Computed values

CaPtAu$_2$ (P4/mmm) by DFT-HSE06 → E$_{form}$ -0.58 eV/atom
YScAuAg (P4mm) by DFT-PBEsol → bulk modulus K 93 GPa
Nb$_3$Ru (P4/mmm) by DFT-r2SCAN → elastic tensor component C$_{13}$ 141.9 GPa, elastic tensor component C$_{33}$ 341.5 GPa, elastic tensor component C$_{44}$ 70.93 GPa, Voigt-Reuss-Hill Poisson ratio ν$_{VRH}$ 0.345, aggregate compressional wave velocity V$_P$ 5.785 km/s, transverse acoustic velocity v$_T$ in polycrystalline form 2.812 km/s
Y$_3$CuSnS$_7$ (P6$_3$), +3% (0001) biaxial strain, out-of-plane dimension fixed by DFT-r2SCAN → calculated smallest valence-to-conduction band gap at the same k-point 1.916 eV
SnCl$_3$ (C2/m), under 8 GPa by HSE06+D3 (remark: doubtful: the cells may differ in a second way, such as a distortion that only some of them made, so their differences needn't come from the stated change) → calculated electronic band gap 2.96 eV
MoSnSSe3 (P3m1) by rVV10 → V/N 23.1 Å3/atom
Mo$_2$Ru$_3$RhSi$_2$ (I4mm) by MS-PBEl → density of states N(E) averaged over approximately E$_F$ ± 0.4 eV 0.459 states/eV per atom
AgHg$_2$GaSe$_2$S$_2$ (Cm) by MS0 (remark: doubtful: the gap is so narrow that the bands may be crossed or inverted) → calculated smallest valence-to-conduction band gap at the same k-point 0.093 eV
NbV$_4$W (F$\bar{4}$3m) by DFT-HSE06 → density of states N(E) averaged over approximately E$_F$ ± 0.2 eV 0.209 states/eV per atom, G$_{VRH}$ 91.27 GPa, E$_{VRH}$ 243.2 GPa, elastic tensor component C$_{11}$ 361.6 GPa, elastic tensor component C$_{12}$ 181.7 GPa, elastic tensor component C$_{44}$ 92.13 GPa
WAlO$_4$ (C2/m), (010) in-plane biaxial strain of -0.5% by DFT-HSE06 → V/N 9.8 Å3/atom [observed: unstrained WAlO4 (C2/m): volume = 9.78 Å³/atom (diffraction)]
Ag2Au2SnPbO4 (C2) by DFT-r2SCAN → frequency of the highest optical mode at Γ in the computed cell 553.0 cm⁻¹, mixing energy relative to AgAuPbO$_2$ and AgAuSnO$_2$ in the C2/c structure -3.977 meV/atom
YNbN2 (R-3m) by DFT-PBEsol → density of states N(E) averaged over approximately E$_F$ ± 0.2 eV 0.363 states/eV per atom, average Fermi velocity 5.548 10⁵ m/s, G$_{VRH}$ 151.8 GPa, E$_{VRH}$ 378.2 GPa, elastic tensor component C$_{11}$ 432.8 GPa, elastic tensor component C$_{12}$ 131.6 GPa